At the rVV10 level, HgSe [Pnma] (-0.75% biaxial strain in the (100) plane) (remark: without LO-TO splitting) shows a highest zone-center phonon of 182 cm-1. Measurements on unstrained HgSe (F-43m) find a highest zone-centre phonon of 132 cm⁻¹ (far-infrared reflectivity).

At the rSCAN level, Ge2N2O [I4/mmm] shows a density of states within about 0.2 eV of the Fermi level of 0.078 states/eV per atom.

According to rVV10, P<sub>2</sub>Sb<sub>2</sub>S<sub>3</sub> [R-3m, No. 166] has a formation energy of 0.10 eV/atom.

At the DFT-PBEsol level, MgPt<sub>2</sub>Ni [C2/m, No. 12] shows a density of states within about 0.4 eV of the Fermi level of 0.865 states/eV per atom, a spin polarisation near the Fermi level of -17.13 % and a largest spin moment on one atom of 0.461 μB.

At the HISS level, Sr2IrPtN2 [Pmmm] shows a theoretical band gap of 0.00 eV.

At the DFT-r2SCAN level, Ti3Co2Ni3 [P-62m] shows a volume of 12.5 Å³/atom.

At the r²SCAN+rVV10 level, Fe<sub>9</sub>Al<sub>2</sub>Zn [P-3m1, No. 164] shows a volume of 12.0 Å³/atom.

At the DFT-PBEsol level, K<sub>2</sub>TlInCl<sub>8</sub> [I-4, No. 82] (remark: doubtful) shows a hole mass (harmonic mean over directions) of 2.502 m_e.